Simulation summary

PBEsol run on TlInS2-III [P63/mmc], (11-20) surface, 5.7 Å film finished: conduction band minimum below the vacuum level = 3.78 eV
r2SCAN run on ordered Zr₀.₅Ti₀.₅O₂ [I-4m2, tetragonal], (100) surface, slab thickness = 7.8 Å finished: conduction band minimum below the vacuum level = 3.79 eV
RPBE run on rutile (TiO₂), (100) surface, slab thickness = 6.9 Å finished: conduction band minimum below the vacuum level = 5.50 eV; vs experiment: TiO2 (rutile, P42/mnm): electron affinity 3.9 eV (approximate)
PBEsol+D3(BJ) run on GaN, (10-10) surface, slab thickness = 11.0 Å finished: conduction band minimum below the vacuum level = 4.07 eV; vs experiment: electron affinity 4.06 eV ((10-10) face, scanning tunnelling spectroscopy in vacuum)
PBE+D3(BJ) run on MgCdZn2S4 [P3m1], (11-20) surface, 5.9 Å film finished: conduction band minimum below the vacuum level = 3.54 eV
PBEsol run on CdTe, (110) surface, slab thickness = 13.8 Å finished: conduction band minimum below the vacuum level = 4.02 eV; vs experiment: CdTe (zinc blende, F-43m): electron affinity 4.3 eV
PBE run on ordered GaAs₀.₆Sb₀.₄ [Cm, monoclinic], (010) surface, slab thickness = 8.4 Å finished: conduction band minimum below the vacuum level = 3.91 eV
PBEsol run on BAlN2, (11-20) film, about 9 Å thick (on the ordered crystal's own axes) finished: conduction band minimum below the vacuum level = 2.46 eV
HSE06@PBE run on Al₃As₂Sb [P3m1, trigonal], (11-20) surface, slab thickness = 10.3 Å finished: conduction band minimum below the vacuum level = 4.28 eV
PBE run on GeSc2Te4 [I-4m2], (100) surface, 5.8 Å film finished: conduction band minimum below the vacuum level = 4.20 eV
PBE run on zinc-blende AlP [F-43m], (110) surface, 5.8 Å film finished: conduction band minimum below the vacuum level = 5.14 eV
LDA run on MnS₂ [P-1, triclinic], freestanding sheet, N = 2 layers finished: conduction band minimum below the vacuum level = 5.18 eV
AM05 run on ordered Ge₀.₂₅Si₀.₇₅ [C2/m, monoclinic], (100) surface, 6.3 Å thick hydrogen-passivated film finished: conduction band minimum below the vacuum level = 3.33 eV
PBE+D3 run on GaS [R-3m, rhombohedral], freestanding sheet, N = 3 layers finished: conduction band minimum below the vacuum level = 3.57 eV
PBE+D3(BJ) run on ferruccite (NaBF₄) [Cmcm, orthorhombic], (001) surface, slab thickness = 3.5 Å finished: conduction band minimum below the vacuum level = 1.54 eV
HSE06 run on MoSSe, freestanding sheet, +1% in-plane biaxial strain (remark: doubtful) finished: conduction band minimum below the vacuum level = 3.63 eV
SCAN run on Al₂O₃ [R3m, rhombohedral], (11-20) surface, slab thickness = 9.0 Å finished: conduction band minimum below the vacuum level = 2.94 eV; vs experiment: Al2O3 (amorphous): electron affinity 3 eV
AM05 run on GaP, thin (10-10)-oriented layer, approx. thickness 10 Å, As instead of the outermost P finished: conduction band minimum below the vacuum level = 3.66 eV
PBEsol run on HfSnMoS6, Ga substituting for Sn in a sheet, 1 in 4 (remark: doubtful) finished: conduction band minimum below the vacuum level = 5.37 eV
WC run on ordered AlP₀.₄As₀.₆ [I-4m2, tetragonal], (100) surface, slab thickness = 7.9 Å finished: conduction band minimum below the vacuum level = 4.25 eV
PBE0@PBE run on ordered W₀.₅Mo₀.₅SeTe [Pm, monoclinic], freestanding sheet, N = 3 layers (remark: doubtful) finished: conduction band minimum below the vacuum level = 3.28 eV
r2SCAN run on HfGeO4 [Cmmm], (100) surface, 6.5 Å film finished: conduction band minimum below the vacuum level = 6.15 eV
HSE06@PBE run on HgGeBr5Cl, sheet (remark: doubtful) finished: conduction band minimum below the vacuum level = 5.07 eV
PBEsol run on InN, thin (10-10)-oriented layer, ≈12-Å-thick layer finished: conduction band minimum below the vacuum level = 4.98 eV